Q: What does SevenNet-l3i5 (machine-learned potential) give for antiperovskite Sr3PbO (Pm-3m)?
A: The speed of sound (longitudinal, polycrystalline) is 3.227 km s⁻¹, the S-wave velocity of the polycrystalline material is 1.865 km s⁻¹ and the Debye temperature derived from elastic moduli is 201.9 K.

Q: What does LDA give for orthorhombic Nb3TiO8 (Cmmm, orthorhombic) (remark: doubtful: it includes the strain energy of another functional's geometry)?
A: The formation enthalpy is -3.11 eV atom⁻¹.

Q: What does RPBE give for Au5Sn (R32) (-1% uniaxial strain along [11-20])?
A: The electronic density of states near the Fermi level (within about 0.2 eV) is 0.278 states/eV per atom.

Experimentally, SrTiO3 (Pm-3m) has a highest zone-centre phonon of 546 cm⁻¹ (cubic perovskite, earlier experimental reports).
Q: What does WC give for cubic SrTiO3 (Pm-3m) (remark: without LO-TO splitting)?
A: The highest phonon wavenumber at q = 0 (without LO–TO splitting) is 543 1/cm.

Measurements on LaAlO3 (R-3c) find a band gap of 5.6 eV (single crystal, optical measurement).
Task: estimate the PBE result for rhombohedral LaAlO3 (R-3c, rhombohedral).
Answer: theoretical min. direct gap 4.034 eV

Task: estimate the PBE+D3(BJ) result for CuAu-ordered InGaSb2 ((001) plane strained biaxially by -0.5%).
Answer: lowest q = 0 optical phonon frequency ν_opt (minus sign if imaginary) 37.86 1/cm

Q: What does PET-OMAD-S (machine-learned potential) give for tetragonal Al3Si6N11 (P4bm, tetragonal)?
A: The average volume per atom is 10.9 Å³/atom.

Q: What does PBE give for cubic CaY (Pm-3m, cubic) (-2% [110] uniaxial strain) (remark: without LO-TO splitting)?
A: The highest phonon wavenumber at q = 0 (without LO–TO splitting) is 177 1/cm.

Q: What does LDA give for hexagonal SbTaC2 (P63mc, hexagonal) (remark: doubtful: it relaxed to a cell whose proportions differ from the given one's by over 8%)?
A: The average volume per atom is 17.5 Å³/atom.

As measured, MgCl2 (R-3m) has a refractive index of 1.675 (at 589 nm).
Task: estimate the PBE+D3(BJ) result for CdCl2-type MgCl2.
Answer: lowest q = 0 optical phonon frequency ν_opt (minus sign if imaginary) 157.0 1/cm, ε_∞ (isotropic average) 2.871, n_∞ (orientational average) 1.694 and birefringence (n_e − n_o) -0.077

Q: What does rev-vdW-DF2 give for trigonal TaWSSe3 (P3m1, trigonal) ((11-20) plane strained biaxially by -1.2%)?
A: The electronic density of states near the Fermi level (within about 0.2 eV) is 0.431 states/eV per atom, the strain-induced change in total energy is 2.141 meV/atom and the average in-plane normal stress (+ tensile, − compressive) is -1.397 GPa.

Q: What does PBE give for rhombohedral SbFeO3 (R3m, rhombohedral)?
A: The average volume per atom is 13.5 Å³/atom.

Task: estimate the PBEsol result for orthorhombic TiMo2NbO8 (Immm, orthorhombic) (in the TiV2NbO8 lattice).
Answer: electronic density of states near the Fermi level (within about 0.4 eV) 0.425 states/eV per atom

Task: estimate the PBEsol result for tetragonal TaIrAl2 (I-4m2, tetragonal).
Answer: ρ_calc 11.76 g/cm3, mean NN distance 2.731 Å, lattice parameter along the a axis 3.862 Å, unit-cell edge length c 8.086 Å and mean bond length between the Ir site and its 12 nearest neighbours 2.774 Å

Task: estimate the r2SCAN result for trigonal Ga7YP8 (P3m1, trigonal).
Answer: theoretical E_gap 1.22 eV

Experimentally, HfO2 (P21/c) has a Debye temperature of 484 K (polycrystal, from elastic constants, from sonic-resonance elastic moduli). Experimentally, HfO2 (phase not stated) has a Poisson's ratio of 0.25 (bulk value).
Task: estimate the AM05 result for cubic HfO2 (Fm-3m).
Answer: Hill-averaged Poisson ratio 0.305, speed of sound (longitudinal, polycrystalline) 6.178 km s⁻¹, S-wave velocity of the polycrystalline material 3.274 km s⁻¹ and Debye temperature derived from elastic moduli 495.5 K

Task: estimate the PBE result for monoclinic PtNiGeSi (P21/m, monoclinic) (+2% [100] uniaxial strain).
Answer: electronic density of states near the Fermi level (within about 0.2 eV) 0.363 states/eV per atom, strain-induced change in total energy 2.689 meV/atom and σ_uniaxial (tensile > 0) 3.140 GPa

Task: estimate the PBEsol result for trigonal Ge3N4 (P31c, trigonal) ((10-10) plane strained biaxially by +1%).
Answer: conduction-band effective mass 0.25 m0

Task: estimate the PBEsol result for rhombohedral HfTi4V2N7 (R3m, rhombohedral) ((0001) plane strained biaxially by -2.25%).
Answer: lattice strain perpendicular to the (0001) planes 1.870 %

Q: What does HSEsol give for KLa2TaO6 (P4mm)?
A: The theoretical min. direct gap is 3.511 eV.

Task: estimate the PBEsol result for orthorhombic Pb2FeTaO6 (Pmm2, orthorhombic) (+2% equibiaxial strain in (010), other strain components zero) (remark: not the ground state).
Answer: magnetization M 0.45 μB/atom

Task: estimate the PBEsol result for cubic MnHg (Pm-3m, cubic) (in the MnPd lattice).
Answer: electronic density of states near the Fermi level (within about 0.2 eV) 0.812 states/eV per atom, Fermi-surface average of v_F 3.349 10⁵ m/s, DOS spin polarization near E_F -46.97 % and largest local spin magnetic moment μ_spin 3.134 Bohr magnetons

Task: estimate the PBEsol result for WVSi4 (P4/mmm).
Answer: formation enthalpy -0.49 eV atom⁻¹

Task: estimate the r2SCAN result for beta-CuSe (+0.75% [001] uniaxial strain).
Answer: longest center-to-vertex distance in the Cu coordination polyhedron 2.481 Å and average lateral strain -0.073 %

Task: estimate the PBE+D3(BJ) result for TaPtS4 (C2/m).
Answer: average volume per atom 19.1 Å³/atom

Q: What does PBE+D3(BJ) give for monoclinic AuP2SbSe6 (C2, monoclinic) (in the AgP2SbSe6 lattice)?
A: The conduction-band effective mass is 0.55 m0.

Q: What does PBE give for MnP-type FeP (Pnma, orthorhombic) (shear strain of +1.12% between the [010] and [001] directions)?
A: The magnetization M is 0.00 μB/atom.

Q: What does r2SCAN+rVV10 give for tetragonal Cu2CdHfO4 (P4mm, tetragonal)?
A: The electronic density of states near the Fermi level (within about 0.2 eV) is 0.176 states/eV per atom.

Q: What does r2SCAN give for trigonal Co4Ta2O9 (P-3c1, trigonal)?
A: The magnetization M is 0.80 μB/atom.

Q: What does PW91 give for NbWO4 (P21/c) (at 2 GPa)?
A: The electronic density of states near the Fermi level (within about 0.4 eV) is 0.932 states/eV per atom.

Q: What does PET-OMat-S (machine-learned potential) give for tetragonal TaRhCo2 (P4/mmm, tetragonal) ((100) plane strained biaxially by +0.75%)?
A: The strain-induced change in total energy is 1.511 meV/atom and the average in-plane normal stress (+ tensile, − compressive) is 2.457 GPa.

Task: estimate the PBE result for tetragonal HfSiGe2 (P-4m2, tetragonal).
Answer: formation enthalpy 0.38 eV atom⁻¹